DFT results

At the PBEsol level, v_B^{×} in BY (R-3m, No. 166) (28-atom cell, B-rich) shows an E_form of 2.6 eV.

According to LDA, t-Se has a calculated max. energy gap near E_F of 0.723 eV and a calculated electronic gap between occupied and empty levels of 0.723 eV. As measured, Se (P3121) has a band gap of 1.8 eV (hexagonal selenium, quoted experimental value).

At the PBEsol level, AgBiOSe (P4/nmm) shows a m_h* (harmonic average over directions) of 0.361 m₀, a Voigt–Reuss–Hill shear modulus of 37.15 GPa, a Hill Young's modulus E_H of 97.06 GPa, a single-crystal elastic constant C11 of 141.9 GPa and a single-crystal elastic constant C12 of 78.07 GPa.

At the PBEsol level, Hg_Ag in AgCN4H4 (P-1, No. 2) (1 in 4) (remark: doubtful: it includes the strain energy of another functional's geometry) shows a substitutional energy of 0.7 eV.

At the optPBE-vdW level, FeNi5Pd2 (I4/mmm, No. 139) shows an electronic DOS in a window of about ±0.4 eV centered on the Fermi energy of 1.089 states/eV per atom, a spin polarization around the Fermi energy of -45.87 % and a highest spin moment of any atom of 2.836 μB.

At the PBEsol level, a (100)-oriented surface of PdPt2Ti2 (P4/mbm, No. 127) (3.6 Å film) shows a surface energy per unit area of 2.0 J m⁻².

According to PBEsol, Pb6S2SeTe3 (Cm, No. 8) has a mean separation ⟨d⟩ between tellurium and its 6 closest neighbors of 3.193 Å and a mean separation ⟨d⟩ between selenium and its 6 closest neighbors of 3.078 Å.

According to r²SCAN+rVV10, v_Bi^{×} (site 2 of 2) in Bi2GeSnTe5 (R3m, No. 160) (36-atom cell) has an average outward displacement of the defect's nearest neighbors of -0.056 Å and a maximum host-atom displacement of 0.188 Å.